Task: estimate the PET-OMat-S (machine-learned potential) result for FeSb2 (space group Pnnm) (started as Pnnm).
Answer: formation energy -0.03 eV/atom
As measured, it has a formation enthalpy of -15.1 kJ/mol (298 K).

Task: estimate the GGA-PBE result for W3O5S4 (space group Amm2) (remark: doubtful: it includes the strain energy of another functional's geometry).
Answer: formation energy -1.22 eV/atom

Q: What does GGA-PBEsol give for HfPdSi2 (space group Pmma) (remark: doubtful: it includes the strain energy of another functional's geometry)?
A: The formation energy is -0.58 eV/atom.

Task: estimate the SevenNet-l3i5 (machine-learned potential) result for CoAuBi4 (space group C2/m) (remark: doubtful: it includes the strain energy of another functional's geometry).
Answer: formation energy 0.09 eV/atom

Q: What does r2SCAN+rVV10+SOC give for Sn3C3Si2 (space group P3m1)?
A: The formation energy is 0.58 eV/atom.

Task: estimate the DFT-LDA result for ZnSnS2 (space group P-6m2).
Answer: formation energy -0.48 eV/atom

Q: What does RPBE give for FePtCo6 (space group P4/mmm) (remark: doubtful: it includes the strain energy of another functional's geometry)?
A: The formation energy is 0.01 eV/atom.

Q: What does PBE+D3 give for TlGaSSe (space group P-6m2) (remark: doubtful: it includes the strain energy of another functional's geometry)?
A: The formation energy is -0.40 eV/atom.

Task: estimate the PW91 result for WVO4 (space group I-4m2) (remark: doubtful: it includes the strain energy of another functional's geometry).
Answer: formation energy -2.12 eV/atom

Task: estimate the DFT-LDA result for Y2MgP2Br2 (space group R3m).
Answer: formation energy -1.40 eV/atom

Task: estimate the GGA-PBEsol result for MgPtAgGa (space group F-43m).
Answer: formation energy -0.35 eV/atom

Task: estimate the PET-OMat-S (machine-learned potential) result for NiTi2 (space group Fm-3m).
Answer: formation energy 0.05 eV/atom
Experimentally, NiTi2 (Fd-3m) has a formation enthalpy of -20 kcal/mol (298 K).

Task: estimate the DFT-LDA result for EuSiCO (space group P3m1).
Answer: formation energy -0.46 eV/atom

Task: estimate the MACE-MPA-0 (machine-learned potential) result for rutile hafnia.
Answer: formation energy -3.71 eV/atom
In the lab, HfO2 (monoclinic, P21/c) shows a formation enthalpy of -1144.7 kJ/mol, or -3.9547 eV/atom (298 K).

Q: What does PW91 give for TiMoNi3Al3 (space group R3m) (remark: doubtful: it includes the strain energy of another functional's geometry)?
A: The formation energy is -0.36 eV/atom.

Q: What does DFT-LDA give for Cd4HgS5 (space group Imm2)?
A: The formation energy is -0.70 eV/atom.

Q: What does GGA-PBEsol give for Sr2ZrTiO6 (space group P4/mmm)?
A: The formation energy is -3.31 eV/atom.

Task: estimate the DFT-LDA result for TiCu (space group P-6m2) (remark: doubtful: it includes the strain energy of another functional's geometry).
Answer: formation energy 0.09 eV/atom
In experiments on TiCu (P4/nmm), the formation enthalpy is -22.25 kJ/mol (calorimetry).

Q: What does MACE-MPA-0 (machine-learned potential) give for GaAl4As4Bi (space group R3m)?
A: The formation energy is -0.34 eV/atom.

Task: estimate the LAK result for spinel CdAl2O4 (space group Fd-3m) (remark: doubtful: it includes the strain energy of another functional's geometry).
Answer: formation energy -2.74 eV/atom
In experiments on it, the formation enthalpy is -1917 kJ/mol (298 K, Kubaschewski's thermochemical tables).

Task: estimate the r²SCAN result for Ge2Bi2Se2Te3 (space group Cm) (remark: doubtful: it includes the strain energy of another functional's geometry).
Answer: formation energy -0.15 eV/atom

Q: What does PBE+D4 give for willemite-II Si3N4 (space group I-43d) (remark: doubtful: it includes the strain energy of another functional's geometry)?
A: The formation energy is -1.16 eV/atom.
Measurements on Si3N4 (phase not stated) find a formation enthalpy of -787.8 kJ/mol (298.15 K).

Q: What does PET-OMat-S+D3(BJ) (machine-learned potential) give for MgB2I8 (space group P-3m1)?
A: The formation energy is -0.40 eV/atom.

Task: estimate the PBE+U result for Cr2TaNbO8 (space group Amm2).
Answer: formation energy -2.83 eV/atom

Q: What does r²SCAN give for Co2PtSi6 (space group Immm) (remark: doubtful: it includes the strain energy of another functional's geometry)?
A: The formation energy is -0.41 eV/atom.

Task: estimate the PET-OMat-S (machine-learned potential) result for AuCuSn2 (space group P-31m).
Answer: formation energy -0.12 eV/atom

Task: estimate the rSCAN result for Ti4Ga3Al (space group Pmmm) (remark: doubtful: it includes the strain energy of another functional's geometry).
Answer: formation energy -0.52 eV/atom

Task: estimate the r²SCAN result for NbPtNi (space group Imm2) (remark: doubtful: it includes the strain energy of another functional's geometry).
Answer: formation energy -0.50 eV/atom

Task: estimate the GGA-PBEsol result for cubic perovskite PTO (input space group Pmmm, No. 47).
Answer: formation energy -2.39 eV/atom
In the lab, PbTiO3 (distorted CaTiO3 type, P4mm) shows a formation enthalpy of -286.5 kcal/mol, or -2.485 eV/atom (298 K).

Q: What does DFT-LDA give for RbNaMg2F6 (space group P4/mmm) (remark: doubtful: it includes the strain energy of another functional's geometry)?
A: The formation energy is -3.44 eV/atom.

Q: What does GGA-PBE give for Hf2ZrSnO8 (space group R3m)?
A: The formation energy is -2.86 eV/atom.

Task: estimate the GGA-PBE result for Bi2FeGaO6 (space group R3).
Answer: formation energy -1.34 eV/atom